Computed values

| compound | symmetry | lab value | method | remark | result |
|---|---|---|---|---|---|
| ThAu2Ge2 | I4/mmm | - | r2SCAN, from the optical spectrum | - | Drude plasma energy ħω_p 4.04 eV |
| LiLuTe6 | Pm-3m | - | r2SCAN+rVV10 | - | V/N 30.0 A^3/atom |
| CaGa2Te4 | I422 | - | r2SCAN | - | electronic dielectric constant 8.97; wavenumber of the lowest optical phonon at the Γ point 51 cm^-1; highest phonon frequency at Γ with the non-analytical term correction 236 cm^-1 |
| Zr3Nb6Ge2C7 | R-3m | - | r2SCAN | - | energy relative to competing phases 17 meV atom⁻¹; electronic density of states at the Fermi level N(EF) 0.25 per eV per atom |
| RuOsB2 | Imm2 | - | r2SCAN | - | wavenumber of the lowest optical phonon at the Γ point 213 cm^-1; maximum zone-center phonon frequency without the nonanalytic correction 640 cm^-1 |
| CsSbO2 | C2/c | - | r2SCAN | - | mass per unit volume 4.94 g cm⁻³; cohesive energy 3.86 eV/atom |
| ThIrSn | P-62m | - | PBEsol | - | V/N 22.1 A^3/atom |
| rhombohedral La2NiMnO6 | R-3 | La2NiMnO6 (P21/c): optical gap = 1.42 eV (assuming direct allowed transitions, at an unstated temperature, from a Tauc plot of absorption, on a polycrystal) | r2SCAN+U | - | theoretical band gap Eg 1.83 eV |
| SnPO3 | P21/c | - | r2SCAN | - | net magnetization 0.00 Bohr magnetons per atom |
| NiGaGe | F-43m | - | r2SCAN | - | solar absorptivity of a planar surface 35 %; plasmonic quality factor −ε1/ε2 at 800 nm 0.79; R at 800 nm 64 %; visible light transmittance of a film 10 nm thick 26 %; difference in reflectivity between polarization directions at a wavelength of 800 nm 0 points |
| AgMoO2(AsO4) | P21/c | - | r2SCAN with independent particles and HSE06's gap, where absorption reaches 1 per μm | by direct transitions alone, 0.08 eV above the indirect gap | E(α = 1 μm⁻¹) 3.14 eV |
| BaTeO3 | P21/m | - | DD-r2SCANH with spin-orbit coupling | - | offset of the lowest direct gap above the band gap computed with DD-r²SCANH 0.00 eV |
| ThAu2Al2 | I4/mmm | - | r2SCAN | - | solar absorptivity of a planar surface 42 %; plasmonic quality factor −ε1/ε2 at 633 nm 0.16; R at 633 nm 56 %; visible light transmittance of a film 10 nm thick 26 %; difference in reflectivity between polarization directions at a wavelength of 633 nm 3 points; median-to-maximum ratio of the plasma frequencies along the three principal axes 1 |
| Na2TiO3 | P21/c | - | r2SCAN | - | net magnetization 0.00 Bohr magnetons per atom |
| K2TaNbO6 | Cm | - | G0W0 from r2SCAN (with r2SCAN's spin-orbit coupling added) | - | theoretical direct bandgap Eg,dir (G0W0 with SOC) 3.96 eV; theoretical Eg,dir − Eg (G0W0+SOC) 0.25 eV |
| ThAl | Cmcm | density = 8.111 g/cm³ (X-ray density) | r2SCAN | - | mass per unit volume 7.96 g cm⁻³; energy relative to competing phases 17 meV atom⁻¹; cohesive energy 5.13 eV/atom; electronic density of states at the Fermi level N(EF) 0.83 per eV per atom |